We ran DFT-PBE on the (110) face of niobium (Im-3m, cubic) (t_film = 14.0 Å) and found that its theoretical band-gap energy is 0.00 eV. As measured, bulk Nb (Im-3m) has a band gap of 0 eV (a metal, no gap).
When a (001)-oriented film of palladium diarsenide (about 9 Å thick, with bismuth in place of the outermost arsenic) is calculated with rVV10, the theoretical band-gap energy is 0.00 eV.
When the (010) face of GeSi2N4 (P21/m, monoclinic) (t_film = 4.4 Å) is calculated with DFT (LDA), the theoretical band-gap energy is 0.68 eV.
When the (010) face of GaInPAs (Cm, monoclinic) (t_film = 8.1 Å) is calculated with DFT-PBE, the theoretical band-gap energy is 1.20 eV.
We ran DFT-PBEsol on the (11-20) face of NiCeAs (P63/mmc, hexagonal) (t_film = 6.1 Å) and found that its theoretical band-gap energy is 0.00 eV.
When In3ScO6 (R3, rhombohedral) is calculated with DFT (LDA), the theoretical band-gap energy is 2.10 eV.
We ran revTPSS on SnMgSe2 (P4/mmm, tetragonal) and found that its theoretical band-gap energy is 0.00 eV.
When a (001)-oriented film of aluminum nitride (about 8 Å thick, with gallium in place of the outermost aluminum) is calculated with revPBE, the theoretical band-gap energy is 0.78 eV.
When ZnMgO2 (P4/mmm, tetragonal) is calculated with HSEsol, the theoretical band-gap energy is 3.34 eV. Measurements on Mg0.5Zn0.5O (alloy) find a band gap of 4.5 eV (film).
We ran DFT-PBEsol on SiGe3O8 (C2, monoclinic) and found that its theoretical band-gap energy is 3.48 eV.
We ran PBE0@PBE on Si2GeO6 (C2, monoclinic) and found that its theoretical band-gap energy is 7.27 eV.
We ran DFT (LDA) on the (101) face of ZrGeSb (P4/nmm, tetragonal) (t_film = 13.8 Å) and found that its theoretical band-gap energy is 0.00 eV.
We ran PBE0@PBE on a sheet of Sn2BiSb3Te8 (Pm) (2 layers) and found that its theoretical band-gap energy is 1.05 eV.
When a sheet of WMoSTe3 (Cm) (1 layer) is calculated with HSE06@PBE, the theoretical band-gap energy is 1.66 eV.
We ran DFT (r2SCAN) on NbTiBa2O6 (P4/mmm, tetragonal) and found that its theoretical band-gap energy is 0.00 eV.
We ran HSE03 on B1 scandium nitride and found that its theoretical band-gap energy is 0.70 eV. Experiment gives it a band gap of 0.9 eV.
When a two-dimensional crystal of copper iodide (P3m1, trigonal) (number of layers: 1) is calculated with PBE+D3(BJ), the theoretical band-gap energy is 2.05 eV. Measurements on bulk CuI (γ, F-43m) find a band gap of 3.1 eV (direct).
When a two-dimensional crystal of GaIn2Se3 (Cm, monoclinic) (number of layers: 1) is calculated with PBE+D3(BJ), the theoretical band-gap energy is 1.59 eV.
We ran rSCAN on B2AsSb (P3m1, trigonal) and found that its theoretical band-gap energy is 0.74 eV.
When the (11-20) face of CuNi (P-6m2, hexagonal) (t_film = 8.6 Å) is calculated with optB88-vdW, the theoretical band-gap energy is 0.00 eV.
We ran revTPSS on Bi2MnTe4 (R-3m, rhombohedral) and found that its theoretical band-gap energy is 0.46 eV. Measurements on it find a band gap of 0.17 eV (single crystal, 30 K, infrared interband onset).
When the (010) face of alumotantite (aluminum tantalate) (t_film = 5.6 Å) is calculated with AM05, the theoretical band-gap energy is 4.43 eV.
When the (001) surface of Pd2TeS3 (P21) (6.2 Å film) is calculated with DFT (r2SCAN), the theoretical band-gap energy is 0.00 eV.
We ran WC on the (11-20) face of FeNi (R-3m, rhombohedral) (t_film = 7.4 Å) and found that its theoretical band-gap energy is 0.00 eV.
We ran vdW-DF-cx on the (11-20) face of CuPt-ordered GaInSb2 (R3m, rhombohedral) (t_film = 4.5 Å) and found that its theoretical band-gap energy is 1.12 eV. When bulk Ga0.5In0.5Sb (alloy, F-43m) is measured, the band gap is 0.43 eV.
When Al2Ga2AsP3 (Pm, monoclinic) is calculated with PBE0@PBE, the theoretical band-gap energy is 2.77 eV.
When the (100) face of AuCeSb2 (P4/nmm, tetragonal) (t_film = 4.4 Å) is calculated with DFT-PBEsol, the theoretical band-gap energy is 0.00 eV. As measured, bulk AuCeSb2 (P4/nmm) has a band gap of 0 eV (a metal, no gap).
When the (0001) surface of SnO2 (P3121) (10.4 Å film) is calculated with hybrid DFT (HSE06), the theoretical band-gap energy is 3.31 eV. When bulk SnO2 (rutile, P42/mnm) is measured, the band gap is 3.8 eV (powder, UV-vis-NIR diffuse reflectance).
We ran SCAN on the (001) surface of α-cristobalite SiO2 (P41212) (7.1 Å film) and found that its theoretical band-gap energy is 3.93 eV. Measurements on bulk SiO2 (amorphous, fused silica) find a band gap of 9.0 eV (298 K).
When NaBi3 (P63/mmc) is calculated with AM05, the theoretical band-gap energy is 0.00 eV.
When the (10-10) face of wurtzite indium nitride (P63mc, hexagonal) (t_film = 6.1 Å) is calculated with vdW-DF-C09, the theoretical band-gap energy is 0.76 eV. When bulk InN (wurtzite, P63mc) is measured, the band gap is 0.7 eV (298 K, approximate).
When wurtzite zinc oxide (P63mc, hexagonal) is calculated with DFT-PBE, the theoretical band-gap energy is 0.74 eV. Experiment gives it a band gap of 3.4 eV (298 K).